First-principles data

When zirconium dioxide (P3₁21, #152) is calculated with HSEsol, the theoretical smallest direct gap is 6.175 eV. In experiments on ZrO2 (monoclinic, P21/c), the smallest direct gap is 5.3 eV (electron energy loss spectroscopy).
We ran PET-OMat-S (machine-learned potential) on ordered Hf₀.₅Zr₀.₅NbN₂ (P3m1, #156) (remark: doubtful: it includes the strain energy of another functional's geometry) and found that its energy of formation is -1.02 eV/atom.
When AlGa₂BP₃Sb (P3m1, #156) is calculated with r2SCAN, the volume is 20.0 Å³/atom.
We ran r2SCAN on the barium copper antimonide BaCu₂Sb₂ (P4/nmm, #129) and found that its energy of formation is -0.55 eV/atom.
When intermetallic MoFeIr₂ (P4/mmm, #123) is calculated with RPA@PBEsol (remark: doubtful: it includes the strain energy of another functional's geometry), the energy of formation is -0.17 eV/atom.
When TaMo15 (Pm-3m) (+1.5% biaxial strain in the (001) plane) is calculated with r²SCAN+SOC, the density of states within about 0.4 eV of the Fermi level is 0.570 states/eV per atom.
When CoPt4 (I4/mmm) is calculated with PBEsol, the bulk modulus is 273 GPa.
When MgTlAlTe4 (I-4) is calculated with PBEsol, the hole mass (harmonic mean over directions) is 0.173 m_e, the shear modulus (Hill average) is 14.28 GPa, the Young's modulus (Hill average) is 36.46 GPa, the elastic constant C11 is 37.96 GPa and the elastic constant C12 is 22.77 GPa.
We ran HSE06 on vanadium digermanide (I4/mmm, #139) and found that its energy of formation is -0.13 eV/atom.
We ran MACE-MPA-0 (machine-learned potential) on intermetallic CoCu₄Al₇ (Cmm2, #35) (remark: without LO-TO splitting) and found that its top optical phonon is 354 cm-1.
We ran r2SCAN on Nb3Sn2 (P4/mbm) and found that its density is 8.646 g/cm³, its mean distance to the nearest neighbour is 2.776 Å, its lattice constant a is 7.315 Å, its lattice constant c is 3.705 Å and its mean distance from the Sn site to its 9 nearest neighbours is 2.846 Å.
We ran r2SCAN on the platinum telluride Pt₃Te₂ (R32, #155) (-1.5% biaxial strain in the (11-20) plane) and found that its theoretical band gap is 0.00 eV.
When Ca2Al2Se5 (P-3m1) is calculated with rev-vdW-DF2, the bulk modulus is 36 GPa.
We ran revM11 on the calcium zirconium lead oxide CaZrPb₂O₆ (F4̄3m, #216) and found that its theoretical band gap is 9.62 eV.
When the tin rhenium selenide SnReSe₄ (C2/m, #12) is calculated with LDA, the net moment is 0.14 μB/atom.
When SnGe₃Si₁₀ (R3m, #160) (+2% biaxial strain in the (0001) plane) is calculated with OFR2, the theoretical band gap is 0.00 eV.
We ran optPBE-vdW on In₂Cu₂NiAuZr₂ (P4̄m2, #115) and found that its volume is 17.4 Å³/atom.
We ran MS-PBEl on Ni3Ag5 (Cmmm) (spins alternating (100) planes) (remark: doubtful: it includes the strain energy of another functional's geometry) and found that its energy relative to the ferromagnetic start is -22.79 meV per Ni atom.
We ran HSE06 on the calcium zirconium nitride CaZrN₂ (P4/nmm, #129) and found that its theoretical smallest direct gap is 2.564 eV.
We ran PBEsol on a sheet of InSbSiTe4 (remark: doubtful) and found that its ionization energy is 4.49 eV.
When the potassium vanadium nitride KVN₂ (Fd3̄m, #227) (on the lattice of RbVN2) is calculated with HSE06, the theoretical smallest direct gap is 1.308 eV.
When C52H46O4 (P-1) (at 2 GPa) is calculated with HSE06+D3(BJ), the theoretical smallest direct gap is 2.627 eV.
We ran rVV10 on C₈H₁₀N₁₄O₄ (P1̄, #2) (-1% biaxial strain in the (001) plane) (remark: doubtful) and found that its mean electron mass is 2.90 m_e.
When the mercury tin nitride HgSnN₂ (I4̄2d, #122) is calculated with MACE-MPA-0 (machine-learned potential), the elastic constant C44 is 46.11 GPa, the Poisson's ratio (Hill average) is 0.361, the longitudinal speed of sound in a polycrystal is 4.255 km/s, the transverse speed of sound in a polycrystal is 1.985 km/s and the elastic Debye temperature is 260.2 K.
When intermetallic Fe₅Co₂Ni (Cmm2, #35) is calculated with EAM (force field), the shear modulus (Hill average) is 60.20 GPa, the Young's modulus (Hill average) is 161.5 GPa, the Poisson's ratio (Hill average) is 0.341, the longitudinal speed of sound in a polycrystal is 5.513 km/s, the transverse speed of sound in a polycrystal is 2.706 km/s and the elastic Debye temperature is 400.8 K.
We ran r2SCAN on the thallium cadmium titanium sulfide Tl₂CdTiS₄ (I4̄2m, #121) and found that its hole mass (harmonic mean over directions) is 0.774 m_e.
When In₄BNSb₄ (R3m, #160) is calculated with PBEsol, the volume is 26.8 Å³/atom.
We ran PET-MAD-S 1.6 (machine-learned potential) on the niobium titanium tantalum carbide Nb₂TiTa₂C₅ (R3m, #160) and found that its volume is 11.0 Å³/atom.
We ran PBEsol on indium(I) selenide (C2/m, #12) (-2.4% biaxial strain in the (100) plane) and found that its volume is 26.1 Å³/atom.
We ran PET-OMat-S (machine-learned potential) on Cu2Ni3Sn2 (C2/m) (-0.75% biaxial strain in the (001) plane) and found that its energy relative to the unstrained cell is 0.745 meV/atom and its mean in-plane stress, positive in tension is -0.961 GPa.
We ran vdW-DF2 on SnAg₂BaSe₃Te (P1, #1) (-3% biaxial strain in the (001) plane) and found that its theoretical band gap is 0.19 eV.
When intermetallic Cr₂Pd₃Pt₃ (Fmmm, #69) is calculated with r2SCAN (remark: not the ground state), the net moment is 0.00 μB/atom.